DFT results

[PBEsol] hexagonal CsNaSe (P-6m2): static refractive index n(0) averaged over directions = 2.040
[r2SCAN] monoclinic CsK3Au2Bi2 (Pm): lowest zone-center optical phonon frequency (negative if imaginary) = 28.96 cm^-1
[r2SCAN] B19 VPt: lattice parameter a = 4.383 angstrom, b = 2.683 angstrom, cell length c = 4.779 angstrom, volumetric mass density = 14.54 g cm⁻³, mean nearest-neighbour distance = 2.666 angstrom, minimum distance from Pt to any other atom = 2.666 angstrom [measured: a = 4.413, b = 2.693, c = 4.767 Å (X-ray powder diffraction, on the paper's own axes)]
[r2SCAN] cubic Hf2CoCu (Fm-3m): average volume per atom = 16.0 Å³/atom
[r2SCANh] K2HgSnSe4 (I-42m): computed direct band gap = 2.544 eV
[HSE06] trigonal Ca3Mg2Cu2P4 (P-3m1): C13 = 31.22 GPa, C33 = 104.7 GPa, C44 = 45.91 GPa, Hill-averaged Poisson ratio = 0.208, polycrystalline longitudinal sound velocity = 6.469 km/s, polycrystalline transverse sound velocity = 3.928 km/s
[PBEsol] cubic SrErIr4 (F-43m): magnetization M = 0.48 Bohr magnetons per atom
[r2SCAN+D3(BJ)] rhombohedral MgAcGeBr (R-3m): lattice parameter a = 4.553 angstrom, cell length c = 40.99 angstrom, volumetric mass density = 5.468 g cm⁻³, mean nearest-neighbour distance = 2.964 angstrom
[LDA] monoclinic In2Ga2AsSb2P (Pm): average volume per atom = 26.9 Å³/atom
[HSE06+BSE] orthorhombic CuC2N3 (copper(I) dicyanamide) (Cmcm), biaxial ε_∥ = +1%, (001) plane: binding energy of the first direct exciton = 0.840 eV, optical gap (lowest bright exciton) = 3.291 eV, refractive index at 589 nm including excitonic effects = 2.239
[PET-OMat-S (machine-learned potential)] trigonal PdAuIn2 (P-3m1), biaxial ε_∥ = +3%, (0001) plane: lowest zone-center optical phonon frequency (negative if imaginary) = 67.51 cm^-1
[r2SCAN] PdNiO2 (R-3m), +1% biaxial strain in the (0001) plane: strain perpendicular to the (0001) plane = -0.537 %